Calculated properties

AM05 gives AlLaCl6 in Fm-3m a cell volume per atom of 33.0 Å³ per atom.
HSE gives Al2In3P4Sb in R3m a theoretical smallest direct gap of 0.287 eV.
r²SCAN gives Al2InNP2 in Imm2 (-1.5% biaxial strain in the (001) plane) an energy relative to the unstrained structure of 3.782 meV atom⁻¹ and an average in-plane stress (tensile positive) of -2.195 GPa.
LDA (VWN) gives Zn6CuV in P4/mmm a D(E) averaged from about 0.2 eV below to about 0.2 eV above EF of 0.452 states/eV per atom.
GGA-PBEsol predicts that NiP in Cmcm has a cell volume per atom of 11.8 Å³ per atom. When NiP (Pbca) is measured, the volume is 12.72 Å³/atom (diffraction).
rVV10 gives SnTlBr3 in R-3 an enthalpy of formation of -1.04 eV atom⁻¹.
r2SCAN+D4 gives ThSrCl6 in R-3 a frequency of the lowest Γ-point optical mode (negative values denote imaginary frequencies) of 50.35 cm⁻¹, an average high-frequency dielectric constant of 2.819, a n∞ (orientational average) of 1.679 and a linear birefringence (e-ray index minus o-ray index) of 0.005.
r²SCAN predicts that RuRhPtAl3 in Amm2 (+3% biaxial strain in the (001) plane) has a maximum first-shell bond length around rhodium of 3.177 Å and a perpendicular strain ε⊥ along the (001) normal of -2.386 %.